Computed values

TiV2NbO8 in Pm was studied in PBE+U, where its magnetic moment equals 0.2 μB/atom.
PbCrSi in C2 was studied in DFT (LDA), where its magnetic moment equals 0.6 μB/atom.
MnPd2Li in Fm-3m (on the lattice of MnPd2Sb) was studied in MS2, where its magnetic moment equals 1.2 μB/atom.
Within DFT-HSE06, MnPtTe2 in Pmma (+2% uniaxial strain along [100]) is found to have a magnetic moment of 1.0 μB/atom.
Within DFT-r2SCAN, LiGaVO4 in C2/c is found to have a magnetic moment of 0.0 μB/atom.
Within DFT-r2SCAN, NiWO3F2 in Cmcm is found to have a magnetic moment of 0.0 μB/atom.
Measurements on unstrained MnPtGa (Ni2In type, P63/mmc) find a saturation moment per atom of 0.8767 μB (powder, 4 K, VSM magnetometry). MnPtGa in P6_3/mmc (+1% uniaxial strain along [1-100]) was studied in DFT-PBE, where its magnetic moment equals 1.1 μB/atom.
Mn3Ni2Si in Fd-3m (+1.5% biaxial strain in the (001) plane, other dimensions held) was studied in DFT-PBEsol, where its magnetic moment equals 1.8 μB/atom.
Within LAK, NiPd in P-3m1 is found to have a magnetic moment of 0.6 μB/atom.
Within DFT-r2SCAN, Fe2PtNi9 in P4/mmm is found to have a magnetic moment of 1.1 μB/atom.
Within DFT-r2SCAN, molybdenum ditelluride (MoTe2) in Pa-3 (at 1.5 GPa) is found to have a magnetic moment of 0.7 μB/atom.
Experiment gives MnPtSb (F-43m) a saturation moment per atom of 1.33 μB (C1_b half-Heusler). MnPtSb in F-43m was studied in DFT (LDA), where its magnetic moment equals 1.3 μB/atom.
Mn2Fe5Co in Amm2 was studied in DFT-PBE, where its magnetic moment equals 1.9 μB/atom.
VCo2Ge in Fm-3m (on the lattice of VCo2Si) was studied in DFT-PBE, where its magnetic moment equals 0.7 μB/atom.
LaGd3O6 in Pm was studied in DFT-PBE, where its magnetic moment equals 2.1 μB/atom.
FeCoPd2 in Fm-3m was studied in DFT-PBE, where its magnetic moment equals 1.4 μB/atom.